First-principles data

[HSE06] CaLa2P, (11-20) film, about 8 Å thick (on the ordered crystal's own axes), with Mg for the outermost Ca: calculated band-gap energy = 0.0 eV
[HSE06] (10-10) BaZrO3 surface [R-3c], 3.4 Å thick: calculated band-gap energy = 5.0 eV; vs measured: bulk BaZrO3 (Pm-3m): band gap = 4.93 eV (powder, diffuse reflectance)
[r²SCAN+rVV10] TiSbSe4 [C2/m]: calculated band-gap energy = 0.0 eV
[HSE06] (11-20) Au3ZnSn3 surface [R-3], 7.9 Å thick: calculated band-gap energy = 0.0 eV
[HSE06] ScAgS2 [P3m1]: calculated band-gap energy = 2.6 eV
[HSE06] (11-20) ZnHfN2 surface [R-3m], 6.6 Å thick: calculated band-gap energy = 2.8 eV
[r2SCAN] V4Al3 [I4/mmm], (100) surface, 4.7 Å film: calculated band-gap energy = 0.0 eV
[r2SCAN] ScGe2Sb3Te8 [Cm], sheet, 2-layer slab: calculated band-gap energy = 0.0 eV